compound & space group & case & functional & remark & result & expt. \\
\hline
alpha-PbO2 & Pbcn & - & GGA-PBEsol & - & atomic volume 13.7 Å^3/atom & volume 13.49 Å³/atom (diffraction) \\
LaIrRh & Imma, No. 74 & - & r2SCAN+rVV10 & - & atomic volume 18.6 Å^3/atom & - \\
Sc4SSe3Te2 & R3m, No. 160 & - & rVV10 & without LO-TO splitting & top zone-centre optical mode 291 cm⁻¹ & - \\
Ruddlesden-Popper Ba2SnO4 & I4/mmm, No. 139 & ε_[001] = +1%, uniaxial & TPSS & - & computed direct gap E_g,dir 3.332 eV & - \\
Mg2Mn3O8 & P63mc & - & PBEsol+SOC & - & largest local spin magnetic moment μ_spin 2.743 μB; max. abs. orbital moment on a single atom 0.020 μB & - \\
Sr2SnO4 & Cmce, No. 64 & - & r2SCANh+SOC & - & computed band gap 4.60 eV & optical gap 4.6 eV (roughly, at an unstated temperature, by optical absorption) \\
Ba2MgCu & R3m, No. 160 & - & GGA-PBEsol & - & lowest zone-center optical phonon frequency (negative if imaginary) 46.30 cm⁻¹ & - \\
Sr2CN2O & R-3m, No. 166 & - & HSE & - & atomic volume 17.0 Å^3/atom & - \\
In4AlSb3As2 & Imm2, No. 44 & - & HSE & - & ΔE_f -0.28 eV atom⁻¹ & - \\
Zr2MoPd & P4/mmm & on the lattice of Ta2MoPd & HSE & - & lowest zone-center optical phonon frequency (negative if imaginary) 93.02 cm⁻¹ & - \\
MgInP & P3m1, No. 156 & - & N12 & - & average DOS within approximately ±0.2 eV of the Fermi level 0.160 states/eV per atom; mean Fermi speed 7.196 10⁵ m/s & - \\
Ge2SnN4 & R3m, No. 160 & - & GGA-PBEsol & doubtful & directional harmonic mean hole mass ⟨1/m_h*⟩⁻¹ 1.146 m₀ & - \\